DFT results

formula  symmetry  case  theory  remark  result  experimental value
ClZr  -  2D sheet, two layers, turned 180°, Cl over Cl  DFT-LDA  doubtful  average DOS within approximately ±0.2 eV of the Fermi level 0.251 states/eV per atom  -
ZrGeSi  Fdd2  -  GGA-PBE  -  ΔEf -0.55 eV atom⁻¹  -
orthorhombic CrN4VW2  Pmm2  2 + 2 superlattice  GGA-PBE  -  average volume per atom 9.4 A^3/atom  -
S2W  -  2D sheet, two layers, turned 180°, S over W  DFT-LDA  -  interlayer binding energy Eb of the two sheets 0.204 J/m^2  -
rhombohedral GaInN4ScY  R3m  1 + 1 superlattice  AM05  -  harmonic mean of the directional hole effective masses 0.615 m_e  -
Y2PtAuZn2  P4mm  2 + 2 superlattice  PET-OMAD-S (machine-learned potential)  -  ΔEf -0.66 eV atom⁻¹  -
tetragonal GeTeTh  I4/mmm  -  GGA-PBEsol  -  average volume per atom 26.3 A^3/atom  -
SeTeW  -  2D sheet  optB88-vdW  doubtful  electron affinity 4.23 eV  -
MoS2  -  sheet, two layers, turned 180°, S over Mo  DFT-LDA  -  valence band maximum below the vacuum level 5.50 eV  -
Sr2MgZnF8  P4/mmm  1 + 1 superlattice  DFT-LDA  -  conduction-band effective mass 0.59 m_e  -
ferroelectric orthorhombic HfO2  -  -  PET-OMAD-S+D3(BJ) (machine-learned potential)  -  average volume per atom 10.8 A^3/atom  HfO2 (P21/c): volume 11.53 Å³/atom (diffraction)
rhombohedral O6RuSn2Zr  R3m  -  r²SCAN  -  average DOS within approximately ±0.4 eV of the Fermi level 0.266 states/eV per atom; DOS spin polarization near EF -96.51 %; highest spin moment of any atom 1.438 μB  -
monoclinic GaInO3  Cm  -  SevenNet-l3i5 (machine-learned potential)  -  ΔEf -1.62 eV atom⁻¹  -
tetragonal FeNi2Pd  P4/mmm  -  MACE-MPA-0 (machine-learned potential)  -  arithmetic mean of the Voigt and Reuss shear moduli 90.36 GPa; Hill-averaged Young's modulus 233.3 GPa; C11 253.5 GPa; C12 140.2 GPa; C13 149.8 GPa; C33 294.4 GPa  -
orthorhombic Al2As2BiIn2Sb  Pmm2  2 + 2 superlattice  BLYP+D3(BJ)  -  calculated electronic band gap 0.00 eV  -
Sb2SeTe2  -  2D sheet, two layers, turned 180°, Se over a deeper Te  SevenNet-l3i5+D3(BJ) (machine-learned potential)  -  interlayer binding energy Eb of the two sheets 0.370 J/m^2  -
hexagonal Au2PdPt  P-6m2  2 + 2 superlattice  PET-OMat-S (machine-learned potential)  -  average volume per atom 16.7 A^3/atom  -
B2S2Te  -  2D sheet, two layers, turned 180°, S over S  r²SCAN  -  WF 3.73 eV  -
SSeTi  -  2D sheet, two layers, parallel, Se over Ti  vdW-DF-cx  -  calculated electronic band gap 0.00 eV  -
orthorhombic CaSb2  Cmcm  -  r²SCAN  -  average volume per atom 28.8 A^3/atom  -
BiSbSe2Te  -  2D sheet, two layers, parallel, Se over Te  LDA (VWN)  -  calculated minimum direct band gap 0.583 eV  -
InN2P  -  2D sheet, two layers, parallel, N over N  DFT-LDA  -  average DOS within approximately ±0.2 eV of the Fermi level 0.229 states/eV per atom; interlayer binding energy Eb of the two sheets 0.164 J/m^2  -
orthorhombic AlAs2Ga3Sb2  Pmm2  2 + 2 superlattice  r²SCAN  -  harmonic mean of the directional hole effective masses 0.103 m_e  -
trigonal ordered Cd0.5Hg0.5Se  P3m1  3 + 3 superlattice  GGA-PBEsol  -  D_calc 6.845 g/cm3; average nearest-neighbour interatomic distance 2.645 Å; unit-cell parameter a 4.322 Å; lattice constant c 21.19 Å; average nearest-neighbor distance around Cd (CN = 4) 2.637 Å; average nearest-neighbor distance around Hg (CN = 4) 2.657 Å  -